Calculated properties

[rigid-ion Morse (force field)] Ca2GeO4 in P21/c: mean atomic volume = 14.5 A^3/atom [measured: Ca2GeO4 (Pnma): volume 14.46 Å³/atom (295 K, diffraction)]
[GFN1-xTB (tight binding)] AlGaIn2P4 in P3m1, P3m1 ordered phase, 20% dissimilar pairs: mean atomic volume = 24.0 A^3/atom
[PET-OMat-S (machine-learned potential)] fluorite-type CoSi2, 12 GPa: mean atomic volume = 12.2 A^3/atom [measured: CoSi2 (Fm-3m) at ambient pressure: volume 12.87 Å³/atom (diffraction)]
[SevenNet-l3i5 (machine-learned potential)] SnTiBa2O6 in P4/mmm: mean atomic volume = 13.9 A^3/atom
[PBEsol] NiPt3Co2 in C2/m, under biaxial strain of -1% in the (001) plane: mean atomic volume = 12.9 A^3/atom
[PBEsol] Pt2Y2AsSb in R3m: mean atomic volume = 22.2 A^3/atom
[MACE-MPA-0 (machine-learned potential)] LiY2Al in Fm-3m: mean atomic volume = 24.0 A^3/atom
[LAK] In2ScYN4 in Cm: mean atomic volume = 13.2 A^3/atom